DFT results

formula, space group, system, theory, remark, maximum zone-center phonon frequency (no LO-TO splitting) [cm^-1], observed
zinc-blende cadmium telluride, -, -, r2SCAN, without LO-TO splitting, 136, highest zone-centre phonon = 141 cm⁻¹ (Raman scattering)
copper(III) fluoride, R-3c, (10-10)-plane biaxial strain: +1.2%, r2SCAN, without LO-TO splitting, 574, -